{"formula": "Ga5AlAs6", "sg": "P3m1", "case": "neutral interstitial Al (Al_i), calculated in a cell of 36 atoms", "xc": "GGA-PBEsol", "largest host-atom relaxation distance [Å]": 2.538}
{"formula": "NiFe(100) surface", "sg": "C2", "case": "t_film = 8.1 Å", "xc": "GGA-PBEsol", "mean density of states in a window of roughly ±0.2 eV centred on E_F [states/eV per atom]": 0.903, "electron spin polarization in an energy window around E_F [%]": -69.45, "maximum site-projected spin moment [μB]": 2.777}
{"formula": "Al", "sg": "Fm-3m", "experiment": "volume 16.41 Å³/atom (diffraction)", "xc": "r²SCAN", "average volume per atom [Å³/atom]": 16}
{"formula": "NaSn2As2(11-20) surface", "sg": "R-3m", "case": "t_film = 6.1 Å", "xc": "GGA-PBE", "surface formation energy [J m⁻²]": 0.6}
{"formula": "Ti2Mo2CN", "sg": "Imm2", "xc": "SevenNet-0 (machine-learned potential)", "ΔH_f [eV per atom]": -0.8}
{"formula": "copper(I) oxide(111) surface", "sg": "Pn-3m", "case": "t_film = 9.8 Å", "experiment": "ionisation energy 5.78 eV ((111) face, 90 K, 6 eV laser photoemission)", "xc": "GGA-PBEsol", "VBM depth below vacuum [eV]": 4.9}
{"formula": "Ti2NbTa2C5", "sg": "R3m", "case": "C-site P (P_C) (site 3 of 5), 20% P substitution", "xc": "GGA-PBEsol", "mean density of states in a window of roughly ±0.4 eV centred on E_F [states/eV per atom]": 0.429}
{"formula": "1T-hafnium diselenide", "sg": "P-3m1", "case": "sheet, thickness 1 layer", "xc": "GGA-PBE", "VBM depth below vacuum [eV]": 5.5}
{"formula": "Ga2GeSiO7", "sg": "Cm", "xc": "optB86b-vdW", "theoretical electronic band gap [eV]": 2.9}
{"formula": "ZrNi4Sn", "sg": "F-43m", "case": "Sn-site Sb (Sb_Sn), 1/4 substitution", "xc": "GGA-PBEsol", "mean density of states in a window of roughly ±0.4 eV centred on E_F [states/eV per atom]": 0.858, "electron spin polarization in an energy window around E_F [%]": -4.00, "net spin magnetisation per cell [μB]": 1.623, "maximum site-projected spin moment [μB]": 0.113}
{"formula": "WSSe", "sg": "P-3m1", "case": "sheet, 2-layer slab", "xc": "LDA", "cleaving energy [J m⁻²]": 0.2}
{"formula": "half-Heusler ZrCoSb", "xc": "GGA-PBE", "remark": "doubtful", "static dielectric constant κ": 28}
{"formula": "CsCNS(100) surface", "sg": "Pnma", "case": "t_film = 12.3 Å", "xc": "r2SCAN+D3(BJ)-ATM", "theoretical electronic band gap [eV]": 4.9}
{"formula": "AgAl(11-20) surface", "sg": "P-6m2", "case": "t_film = 7.4 Å", "xc": "LDA", "remark": "doubtful: it includes the strain energy of another functional's geometry", "surface formation energy [J m⁻²]": 1.1}
{"formula": "InGa2Al2P2As3", "sg": "Pm", "xc": "GGA-PBEsol", "hole effective mass m_h* harmonically averaged over directions [m_0]": 0.179, "Ga3Al2P2As3–In3Al2P2As3 mixing energy (Cm endmembers as reference) [meV atom⁻¹]": 2.479}
{"formula": "ordered Ge0.75Si0.25", "sg": "P3m1", "case": "Si-site Al (Al_Si) (site 1 of 2), 1/8 substitution", "xc": "LDA", "remark": "doubtful: it includes the strain energy of another functional's geometry", "substitution energy E_sub [eV]": 0.3}